| formula | space group | case | theory | net magnetic moment μ [Bohr magnetons per atom] | measured |
|---|---|---|---|---|---|
| B20 MnSi | P213 | - | PW91 | 0.5 | saturation moment per atom = 0.2 μB (cubic B20, single crystal, SQUID magnetometry) |
| Pd5CoSn2 | Pmm2 | at 2.5 GPa | DFT-PBE | 0.2 | - |